At the HSE06 level, a Ru substitutional on Ge in ilmenite-type MgGeO3 (1 in every 8 substituted) (remark: doubtful) shows a theoretical width of the largest electronic gap close to EF of 2.314 eV. When undoped MgGeO3 (Pbca) is measured, the optical gap is 5.68 eV (polycrystal, 295 K, diffuse reflectance).
At the HSEsol level, the Mn2CrSrF8(100) surface [#65] (thickness t = 3.5 Å) (remark: not the ground state) shows a maximum local spin moment of 4.415 Bohr magnetons.
At the HSE06 level, S substituting for Te (site 1 of 2) in Ta2WSe4Te2 [P3m1] (1 in 8) (remark: doubtful: the cells may differ in a second way, such as a distortion that only some of them made, so their differences needn't come from the stated change) shows a DOS within ~0.4 eV of EF of 0.374 states/eV per atom.
At the SevenNet-0 (machine-learned potential) level, CrNaSe2 [#160] (remark: without LO-TO splitting) shows a maximum zone-center phonon frequency (no LO-TO splitting) of 227 cm⁻¹.
According to r2SCAN, Al3ScHf [#5] has an average distance between Sc and its 13 nearest neighbours of 3.115 Å.
At the PET-OMat-S+D3(BJ) (machine-learned potential) level, a Pt substitutional on Zn (site 1 of 2) in 4H-ZnS (1 in every 16 substituted) shows a substitution energy E_sub of 3.08 eV.
According to HSE06, the Cr2Mg2O7(110) surface [#12] (thickness t = 4.9 Å) (remark: doubtful: the run may have ended in a false, metastable or unconverged electronic or spin state) has an electron affinity (EA) of 5.77 eV.
According to r2SCAN, the (100) surface of ZrRuPdGa [I-4m2] (4.2 Å film) has an E_vac − EF of 3.90 eV.
At the LDA level, the (100) surface of BiAs3Se6 [P21/m] (21.9 Å film) shows a theoretical minimum direct band gap of 0.476 eV.
At the r2SCAN level, Zn2BaSb2 [#62] shows an atomic volume of 27.9 Å^3/atom.
At the optPBE-vdW level, the Pb3Mg2S4Se(11-20) surface [#166] (thickness t = 6.0 Å) shows an IP of 4.83 eV.
According to r2SCAN, a neutral Rh-on-Ni antisite defect in NiRhYB2C [#119] (calculated in a cell of 30 atoms) has a DOS within ~0.4 eV of EF of 0.213 states/eV per atom.